First-principles data

DFT (r2SCAN) run on Zr3Ga2N (P4132) finished: average volume per atom = 16 Å3/atom
r2SCAN+rVV10 run on Bi4InTe7 (P-3m1) finished: average volume per atom = 34 Å3/atom
r2SCAN+rVV10 run on Al2 Be1 N4 Si1 (I-42m) finished: average volume per atom = 9 Å3/atom
HSE06+D3 run on Hg1 Te1 (F-43m) finished: average volume per atom = 33 Å3/atom; vs experiment: volume 33.50 Å³/atom (diffraction)
r2SCAN+rVV10 run on half-Heusler YPdSb (F-43m) finished: average volume per atom = 23 Å3/atom
r2SCANh run on Lu1 Mo1 O4 (P2/c) finished: average volume per atom = 12 Å3/atom
r2SCAN+U run on neltnerite (CaMn6SiO12) finished: average volume per atom = 11 Å3/atom; vs experiment: volume 10.52 Å³/atom (diffraction)
DFT (r2SCAN) run on Ca1 Cu1 In2 (Cmcm) finished: average volume per atom = 22 Å3/atom; vs experiment: volume 22.09 Å³/atom (diffraction)
r2SCANh run on O8 Sr2 Ti3 (C2/m) finished: average volume per atom = 13 Å3/atom
DFT (r2SCAN) run on Pt2Mo-type MoNi2 (Immm) finished: average volume per atom = 12 Å3/atom
DFT (r2SCAN) run on Ir1 Ti1 Zr1 (I4mm) finished: average volume per atom = 17 Å3/atom
DFT (r2SCAN) run on In4 La1 (Imma) finished: average volume per atom = 27 Å3/atom